MoTaNbC3 in I4mm; GGA-PBEsol; elastic constant C33 738.1 GPa; elastic constant C44 156.0 GPa; direction-averaged ωp 6.211 eV; in-plane Drude plasma frequency 7.142 eV; ωp ∥ c 3.704 eV; direction-averaged ρλ 8.553 10⁻¹⁶ Ω m²
SrZn5 in P6/mmm; GGA-PBEsol; elastic constant C33 143.4 GPa; elastic constant C44 48.70 GPa; Poisson's ratio (Hill) 0.264; longitudinal acoustic velocity (polycrystalline average) 4.220 km s⁻¹; vt (polycrystal) 2.390 km s⁻¹; Debye temperature (elastic) 302.8 K
rutile tin dioxide in P42/mnm, initial structure: rutile; GGA-PBEsol; elastic constant C33 406.3 GPa; elastic constant C44 89.64 GPa; Poisson's ratio (Hill) 0.301 [experimental value: C33 = 449.6 GPa (cassiterite (rutile structure), 298 K), C44 = 103 GPa (single crystal, ultrasonic pulse superposition), Poisson's ratio = 0.29 (single crystal, Voigt-Reuss-Hill average of ultrasonic elastic constants)]
hexagonal titanium diboride; GGA-PBEsol; elastic constant C33 474.3 GPa; elastic constant C44 276.3 GPa; Poisson's ratio (Hill) 0.119; longitudinal acoustic velocity (polycrystalline average) 11.68 km s⁻¹; vt (polycrystal) 7.681 km s⁻¹; Debye temperature (elastic) 1233 K [experimental value: C33 = 432 GPa (single crystal, dynamic resonance), C44 = 250 GPa (single crystal), Poisson's ratio = 0.11 (ceramic, hot pressed), longitudinal speed of sound = 10.85 km/s (ceramic, ultrasonic), transverse speed of sound = 7.32 km/s (ceramic, density 4.48 g/cm3), Debye temperature = 807 K (calorimetric, low temperature, acoustic modes only convention, low-temperature heat capacity)]
aluminum nitride; GGA-PBEsol; elastic constant C33 355.6 GPa; elastic constant C44 111.7 GPa; Poisson's ratio (Hill) 0.253; longitudinal acoustic velocity (polycrystalline average) 10.55 km s⁻¹; vt (polycrystal) 6.068 km s⁻¹; Debye temperature (elastic) 917.4 K [experimental value: C33 = 398 GPa (wurtzite), C44 = 118 GPa (hexagonal, single crystal, 298 K), Poisson's ratio = 0.237 (isotropic average of measured elastic constants), longitudinal speed of sound = 10570 m/s, transverse speed of sound = 6.27 km/s (ceramic, density 3.23 g/cm3), Debye temperature = 1150 K (wurtzite)]
IrCuAl3 in P3m1; r²SCAN; elastic constant C33 329.7 GPa; elastic constant C44 77.96 GPa; direction-averaged ωp 5.192 eV; in-plane Drude plasma frequency 5.672 eV; ωp ∥ c 4.067 eV; direction-averaged ρλ 16.78 10⁻¹⁶ Ω m²
AlB2-type hafnium diboride in P6/mmm; GGA-PBEsol; elastic constant C33 476.5 GPa; elastic constant C44 278.7 GPa; Poisson's ratio (Hill) 0.134; longitudinal acoustic velocity (polycrystalline average) 7.319 km s⁻¹; vt (polycrystal) 4.760 km s⁻¹; Debye temperature (elastic) 727.9 K [experimental value: Poisson's ratio = 0.12 (polycrystal), Debye temperature = 550 K]
hexagonal La2O3 in P-3m1, at 6 GPa; GGA-PBEsol; elastic constant C33 148.0 GPa; elastic constant C44 78.53 GPa; Poisson's ratio (Hill) 0.339; longitudinal acoustic velocity (polycrystalline average) 5.545 km s⁻¹; vt (polycrystal) 2.736 km s⁻¹; Debye temperature (elastic) 368.6 K [experimental value: La2O3 (P-3m1) at ambient pressure: Debye temperature = 433 K]
AgSbTe2 in R-3m; GGA-PBEsol; elastic constant C33 75.87 GPa; elastic constant C44 30.47 GPa; Poisson's ratio (Hill) 0.341; longitudinal acoustic velocity (polycrystalline average) 3.469 km s⁻¹; vt (polycrystal) 1.703 km s⁻¹; Debye temperature (elastic) 189.8 K [experimental value: AgSbTe2 (alloy, Fm-3m): longitudinal speed of sound = 2.758 km/s (97% dense, ultrasonic pulse-echo), transverse speed of sound = 1.629 km/s (97% dense, ultrasonic pulse-echo)]
α-germanium telluride in R3m, under biaxial strain of -1.6% in the (0001) plane; GGA-PBEsol; elastic constant C33 56.24 GPa; elastic constant C44 48.50 GPa; elastic strain energy 4.418 meV atom⁻¹; mean in-plane stress (negative in compression) -1.703 GPa; Poisson's ratio (Hill) 0.192; longitudinal acoustic velocity (polycrystalline average) 3.825 km s⁻¹ [experimental value: unstrained GeTe (R3m): Poisson's ratio = 0.27 (resonant ultrasound spectroscopy at room temperature), longitudinal speed of sound = 3.3 km/s (polycrystal, resonant ultrasound spectroscopy)]
MgHgSe2 in P3m1; GGA-PBEsol; elastic constant C33 74.02 GPa; elastic constant C44 11.53 GPa; Poisson's ratio (Hill) 0.371; longitudinal acoustic velocity (polycrystalline average) 3.415 km s⁻¹; vt (polycrystal) 1.545 km s⁻¹; Debye temperature (elastic) 171.6 K
Nb2CN in P4/mmm; GGA-PBEsol; elastic constant C33 703.5 GPa; elastic constant C44 146.1 GPa; Poisson's ratio (Hill) 0.257; longitudinal acoustic velocity (polycrystalline average) 8.437 km s⁻¹; vt (polycrystal) 4.826 km s⁻¹; Debye temperature (elastic) 723.5 K